Calculated properties

| crystal | symmetry | case | lab value | functional | remark | mean atomic volume [Å^3/atom] |
|---|---|---|---|---|---|---|
| Cd3STe2 | P-3m1, no. 164 | - | - | MS-B86bl | - | 25.5 |
| Sn2CdPbS4 | C2/m, no. 12 | - | - | PET-OMat-S (machine-learned potential) | - | 24.9 |
| tetragonal hafnium dioxide | - | - | HfO2 (P21/c): volume = 11.53 Å³/atom (diffraction) | DFT-r2SCAN | - | 10.9 |
| InY2P | C2/m, no. 12 | - | - | PET-OMat-S (machine-learned potential) | - | 26.3 |
| TiS (titanium(II) sulfide) | P63/mmc, no. 194 | - | volume = 15.18 Å³/atom (diffraction) | DFT-HSE06 | - | 14.4 |
| In2PBi | P3m1, no. 156 | - | - | DFT-r2SCAN | - | 31.7 |
| hcp Au | P63/mmc | +0.5% uniaxial strain along [11-20] | unstrained Au (P63/mmc): volume = 17.77 Å³/atom (diffraction) | DFT-r2SCAN | - | 17.6 |
| L10 manganese aluminum | - | - | - | HISS | doubtful | 16.4 |
| Mg3Au2 | R-3m, no. 166 | - | - | MS0 | - | 19.4 |
| Al2Cu3Mo | P4/mmm, no. 123 | - | - | PET-OMat-S (machine-learned potential) | - | 13.3 |
| ZnCdSeTe | P3m1, no. 156 | -3% biaxial strain parallel to (0001) | - | DFT-HSE06 | - | 27.8 |
| IrSc5 | C2/m, no. 12 | - | - | PET-MAD-S 1.6 (machine-learned potential) | - | 22.0 |
| Hg5S2Se3 | I-4m2, no. 119 | - | - | DFT-PBEsol | - | 27.4 |
| Sn3Ge4C3 | Cm, no. 8 | - | - | DFT-PBEsol | - | 17.7 |
| AuPt2Sc3 | P4/mmm, no. 123 | - | - | DFT-PBEsol | - | 17.8 |
| AgLi3Br4 | I-42m, no. 121 | - | - | DFT-r2SCAN | - | 26.2 |